DFT results

[r2SCAN meta-GGA] α-O (C2/m), at 3 GPa: magnetic moment = 1.00 Bohr magnetons per atom
[DFT-LDA] Sr2RuAlO6 (strontium ruthenium aluminum oxide) (Fm-3m), under biaxial strain of +1.5% in the (001) plane, other dimensions fixed (remark: not the ground state): magnetic moment = 0.18 Bohr magnetons per atom
[DFT-LDA] CoPt (P4/nmm): magnetic moment = 0.97 Bohr magnetons per atom [observed: CoPt (P4/mmm): saturation moment per atom 1.2 μB (magnetization)]
[DFT (PBEsol)] TiRuFeAl intermetallic (I-4m2): magnetic moment = 0.19 Bohr magnetons per atom
[HSEsol] gamma′-tetracobalt nitride, (001) in-plane biaxial strain of +2.4% (remark: doubtful: the cells may be in different spin or electronic states, so their differences needn't come from the stated change): magnetic moment = 1.39 Bohr magnetons per atom
[r2SCAN meta-GGA] RbBaAgVSe4 (I-4): magnetic moment = 0.12 Bohr magnetons per atom
[SCAN+rVV10] L12 CrNi3 (Pm-3m): magnetic moment = 0.56 Bohr magnetons per atom
[optPBE-vdW] BaO6PRh (P312): magnetic moment = 0.22 Bohr magnetons per atom
[DFT-LDA] Mn2GaC (P63/mmc), on the lattice of Mo2GaC: magnetic moment = 0.98 Bohr magnetons per atom
[HISS] CrO2Sb2Te3 (I4/mmm): magnetic moment = 0.37 Bohr magnetons per atom
[DFT (PBEsol)] Mn2Pt3Cu intermetallic (P4/mmm): magnetic moment = 0.00 Bohr magnetons per atom
[SOGGA] WCu2Ni (P4/mmm), on the lattice of WRu2Ni: magnetic moment = 0.56 Bohr magnetons per atom
[HISS] VF2Cl2 (P2/c), at 6 GPa: magnetic moment = 0.20 Bohr magnetons per atom
[vdW-DF-cx] BaCo2Sn2 intermetallic (I4/mmm), in the unit cell of BaIr2Sn2: magnetic moment = 0.10 Bohr magnetons per atom
[sX-LDA] stannite-type copper cobalt tin selenide: magnetic moment = 0.00 Bohr magnetons per atom
[PBEsol+SOC] ScRuCo2C (scandium ruthenium cobalt carbide) (P4/mmm), (001) in-plane biaxial strain of +1%: magnetic moment = 0.19 Bohr magnetons per atom